First-principles data

CdHg2MgTe4 (space group No. 121) by r2SCAN+rVV10 → shear modulus μ 13 GPa, Young's modulus 35.7 GPa
Hf2MnSi2 (space group No. 127) by DFT-r2SCAN → maximum atomic magnetic moment μ_max 3.17 Bohr magnetons, magnetic polarization J 0.37 T, magnitude of the spin polarisation of the Fermi-level density of states 27 %, energy of the lowest non-ferromagnetic order relative to the ferromagnetic state 62 meV per magnetic atom
O9Ta2Te2 (space group No. 14) by GW (G0W0 from HSE06) → calculated E_gap 5.60 eV
zinc blende magnesium monosulfide by DFT-r2SCAN → calculated E_gap 4.14 eV
LiFeSiO4 (space group Pc) by r2SCAN+U → bulk modulus 64 GPa
HfNi2Si (space group No. 62) by DFT-r2SCAN → volumetric mass density 10.10 g/cm^3, energy above the convex hull of competing phases 47 meV atom⁻¹, atomization energy per atom 5.86 eV/atom, density of states at the Fermi energy 0.44 per eV per atom
GaN2Ti3 (space group No. 194) by DFT-r2SCAN → formation energy per atom -1.52 eV/atom
α-iron(II) sulphate (space group No. 63) by r2SCAN+U → mean atomic volume 11.6 Å³/atom [expt.: FeSO4 (Pnma): volume = 11.81 Å³/atom (293 K, diffraction)]
Fe3Ir (space group No. 187) by DFT-r2SCAN → magnetic moment per atom 0.00 μB per atom
Na2CN2 (space group C2/m) by DFT-HSE06 → calculated E_gap 4.56 eV
NdGa3(BO3)4 (space group R3) by r2SCAN+rVV10 → shear modulus μ 68.5 GPa, Young's modulus 182 GPa
Cu2MgSnTe4 (space group No. 121) by r2SCAN+rVV10 → calculated E_gap 0.40 eV
K2WO4 (potassium orthotungstate) (space group No. 12) by DFT-r2SCAN → bulk modulus 33 GPa
Hg2P2O7·2H2O (space group No. 2) by r2SCAN+rVV10 → bulk modulus 48 GPa
ordered MgTe0.75Se0.25 (space group No. 115) by DFT-r2SCAN → magnetic moment per atom 0.00 μB per atom
Ge4Mn4Sc3 (011) (space group No. 71) by DFT-r2SCAN → work function 3.42 eV
Sr3La(CN2)2F5 (space group Cm) by DFT-HSE06 → mean atomic volume 14.5 Å³/atom
BiSbSe3 (space group Pnma) by HSE06+D3 → formation energy per atom -0.35 eV/atom
As3Mn4 (001) (space group No. 12) by DFT-r2SCAN → E_surf 0.84 J/m2
CaMgO7Si2Sr (space group No. 4) by diffusion Monte Carlo on cohesion (with LDA's fixed nodes, against r2SCAN) → cohesive energy correction ΔE_coh from diffusion quantum Monte Carlo -0.02 eV/atom
ThO2 (thorium(IV) oxide) (space group No. 225) by DFT-r2SCAN → mean atomic volume 14.7 Å³/atom [expt.: volume = 14.57 Å³/atom (diffraction)]
La4MgMo2O12 (space group No. 148) by DFT-HSE06 → formation energy per atom -2.93 eV/atom
ErMg3Ni8 (11-20) (space group No. 160), ISPIN = 1 by DFT-r2SCAN → E_surf 1.90 J/m2
As2BaCr2 (space group No. 139) by DFT-r2SCAN → magnetic moment per atom 0.00 μB per atom